Within r²SCAN, ordered PbZr0.5Hf0.5O3 in Pmm2 is found to have a maximum distance from Zr to its first-shell neighbors of 2.248 Å. Within mBJ, Sr2InNbO6 in Fm-3m (remark: doubtful) is found to have a reciprocal of the direction-averaged inverse hole effective mass of 1.512 mₑ. Within GGA-PBE, YSc2InN4 in I-4m2 ((001)-plane biaxial strain: -1%) is found to have an ε_zz (z normal to the (001) plane) of 0.728 %. Within HSE, NaAgI2O6 in Pc is found to have a calculated band gap of 3.49 eV. Within GGA-PBE, GeSiO4 in P21/c is found to have a lattice parameter along the a axis of 5.171 Å, a unit-cell edge length b of 4.372 Å, a unit cell dimension c of 5.170 Å, a density of 5.137 g cm⁻³, a mean nearest-neighbour distance of 1.797 Å and a conventional unit cell angle β of 114.3 degrees. Within GGA-PBEsol, ThCo2Sn2 in P4/nmm (nonmagnetic calculation) is found to have a cell volume per atom of 19.0 Å^3/atom. Within HSE06@PBE, Zn2HfSnO6 in R3 ((10-10)-plane biaxial strain: -0.8%) is found to have a calculated band gap of 4.33 eV. ReAg2Cl6 in R-3 was studied in GGA-PBEsol (remark: not the ground state; doubtful: it includes the strain energy of another functional's geometry), where its E_form equals -0.59 eV/atom. Within r2SCAN+rVV10, NbSnSSe3 in P3m1 is found to have an E_form of -0.58 eV/atom. Within HSE03, PbTi2SnO6 in P4/mmm is found to have a calculated lowest direct band-gap energy E_dir of 2.082 eV. Within GGA-PBE, Ni3CdGe4Se8 in Pm is found to have a mean first-shell distance ⟨R⟩ for the Se site of 2.472 Å. Within GGA-PBEsol, ThGeO4 in I41/amd (-2% uniaxial strain along [100]) (remark: without LO-TO splitting) is found to have a highest Γ-point phonon frequency of 819 cm⁻¹. MnSb2Se4 in C2/m (AFM stacking of FM (001) layers) was studied in rVV10, where its cell volume per atom equals 26.8 Å^3/atom. Measurements on unstrained GaAs (cubic, F-43m) find a density of 5.32 g/cm³ (298 K). Within GGA-PBE, zinc-blende GaAs in F-43m (uniaxial [110] strain of +3%) is found to have a density of 4.975 g cm⁻³, a mean nearest-neighbour distance of 2.490 Å, a d_min(As–first shell) of 2.490 Å, a maximum distance from As to its first-shell neighbors of 2.517 Å and a mean ε_trans of -0.620 %. 1T-PdTe2 (using the NiTe2 cell parameters) was studied in rev-vdW-DF2, where its mean nearest-neighbour distance equals 2.675 Å and its mean Pd-site bond distance (CN = 6) equals 2.675 Å. ordered W0.5Mo0.5S1.5Te0.5 in P3m1 ((0001)-plane biaxial strain: +3%) was studied in PBE+D3(BJ), where its elastic strain energy equals 25.08 meV/atom and its avg. in-plane stress (+ = tension) equals 6.887 GPa. ordered ReS0.75Se0.75Te0.5 in Pm was studied in PBE+D3(BJ), where its mean Re-site bond distance (CN = 6) equals 2.540 Å. Experiment gives unstrained MnSe (NaCl type, Fm-3m) a band gap of 2.5 eV. Within GGA-PBE, NiAs-type MnSe in P63/mmc ((0001)-plane biaxial strain: +1%) (remark: doubtful: the gap is so narrow that the bands may be crossed or inverted) is found to have a calculated band gap of 0.12 eV. Within PET-OMat-S (machine-learned potential), YAl2N3 in P3m1 (remark: without LO-TO splitting) is found to have a highest Γ-point phonon frequency of 753 cm⁻¹. ordered AlAs0.5Sb0.5 in R3m (uniaxial [11-20] strain of -2%) was studied in PBE0, where its calculated band gap equals 1.66 eV. Within MACE-MPA-0 (machine-learned potential), MoRe2O9 in P4/mmm (remark: without LO-TO splitting) is found to have a highest Γ-point phonon frequency of 716 cm⁻¹. Within MACE-MPA-0 (machine-learned potential), Cs3BrI2 in P4/mmm ((001)-plane biaxial strain: +0.5%) is found to have an elastic strain energy of 0.176 meV/atom and an avg. in-plane stress (+ = tension) of 0.117 GPa. As measured, KCdF3 (Pnma) has a volume of 16.13 Å³/atom (diffraction). cubic perovskite KCdF3 was studied in LDA, where its cell volume per atom equals 15.9 Å^3/atom. LiAuF6 in R-3 ((0001)-plane biaxial strain: -0.8%) was studied in r²SCAN, where its elastic strain energy equals 0.169 meV/atom and its avg. in-plane stress (+ = tension) equals -0.296 GPa.